First-principles data

compound, symmetry, case, functional, remark, result, experiment
inverse spinel magnesium orthotitanate, Imma, -, HSE06, -, calculated band gap 4.36 eV, -
NiLuO2, C2/m, -, r2SCAN+U, -, ρ 7.58 g/cm³; energy above the convex hull of competing phases 312 meV/atom, -
MnAlO5B, P21/c, -, r2SCAN+U, -, total magnetic moment per atom 0.38 μB/atom, -
NaHgAs, Pnma, -, r2SCAN, -, formation energy from the elements -0.33 eV per atom, -
AlCu3O6, R3, -, HSE06, -, calculated min. direct gap 2.26 eV, -
InBS3, R-3, -, r2SCAN+rVV10, -, total magnetic moment per atom 0.00 μB/atom, -
ScFe15O24, R-3, -, r2SCAN+U, -, ρ 4.98 g/cm³; energy above the convex hull of competing phases 43 meV/atom, -
TiCu2Te2, P-3m1, -, HSE06+D3, -, formation energy from the elements -0.35 eV per atom, -
FeNiCs2O4, P21, -, r2SCAN+U, -, mean atomic volume 18.1 Å3/atom, -
YBeSiBO6, P-1, -, DD-RSH-CAM with spin-orbit coupling, -, calculated band gap 9.31 eV, -
Cs15BiP4O16Se4, P1, -, r2SCAN, -, ρ 4.29 g/cm³; energy above the convex hull of competing phases 55 meV/atom; cohesive energy 4.06 eV per atom, -
TaTi5C5, C2/m, (101) face, r2SCAN, -, workfunction 3.90 eV, -
Bi8IrO15, P1, -, r2SCAN, -, formation energy from the elements -1.13 eV per atom, -
RbCdInBi2, P2/m, (201) surface, r2SCAN+rVV10, -, workfunction 3.52 eV, -
VO2 (vanadium dioxide), I41/amd, -, r2SCAN+U, -, mean atomic volume 10.9 Å3/atom, VO2 (P21/c): volume 9.84 Å³/atom (diffraction)
α-cobalt(II) sulfate, -, -, r2SCAN+U fit to orders, -, spin-wave bandwidth from exchange constants fitted to magnetic orderings 6 meV; Weiss constant from a fit to ordered spin states -31 K; magnon velocity vm by energy-mapping analysis 2.9 km/s; mean-field Néel temperature T_N from energy mapping 24 K, Curie-Weiss temperature -47 K (α)
CuSbSe2, Cmc21, (010) surface, r2SCAN, -, surface energy 0.14 J m⁻², -
NiPdO3, Cmmm, "double counting: fixed, bands: r2scan, kelvin: 600", "r2SCAN+DMFT at 600 K with a fixed double counting, paramagnetic", -, charge gap of the paramagnetic DMFT solution 0.0 eV; maximum single-axis long-lived local moment of the paramagnetic phase from DMFT 0.59 μ_B; maximum instantaneous local moment along a single axis (DMFT) 1.27 μ_B, -
HBO2 (metaboric acid), P212121, -, r2SCAN+rVV10, -, ρ 2.64 g/cm³; energy above the convex hull of competing phases 20 meV/atom; cohesive energy 5.60 eV per atom, "HBO2 (cubic, P-43n): density 2.487 g/cm³ (single crystal)"
Hf3O7, C2/m, -, r2SCAN+rVV10, the magnetic order is undecided, total magnetic moment per atom 0.03 μB/atom, -
AlIn2AsP2, Cmc21, -, r2SCAN+rVV10, -, formation energy from the elements -0.45 eV per atom, -
RuV2Ge6, C222, -, r2SCAN, -, ρ 8.17 g/cm³; energy above the convex hull of competing phases 162 meV/atom; cohesive energy 4.40 eV per atom; density of states at the Fermi level 0.06 per eV per atom, -
Ta6Co6Si, R-3m, -, the RPA on formation and cohesion (on r2SCAN's orbitals), -, cohesive energy E_coh from ACFDT-RPA 6.35 eV per atom, -
IrCuO3, P2/m, -, r2SCAN, -, mean atomic volume 10.9 Å3/atom, -
ZnCd2Cu4Ni3Hf2, P63mc, -, r2SCAN, -, bulk modulus K 152 GPa, -
Fe3Si4B, I4/mcm, -, "r2SCAN, from the Fermi surface", -, ⟨ħω_p⟩ 2.27 eV, -
MoNb2Te4, Cm, -, r2SCAN+rVV10, -, formation energy from the elements -0.43 eV per atom, -
Li7CdMn6S7Br7, P3, -, r2SCANh, -, calculated band gap 3.79 eV, -
Ti2Cu2O5, C2, -, r2SCAN, -, formation energy from the elements -2.33 eV per atom, -
PtO7N2, P42, -, r2SCAN+rVV10, -, formation energy from the elements -0.28 eV per atom, -
W2NiO7, P-1, -, r2SCAN+U+rVV10, -, formation energy from the elements -2.02 eV per atom, -
NiN2O2F4, C2/m, -, r2SCAN+rVV10, -, highest magnetic moment on any atom 1.65 μ_B; saturation magnetisation μ_0M_s 0.00 T; magnetic energy difference ΔE = E_other − EFM (lowest-energy other order) -70.7 meV per magnetic atom, -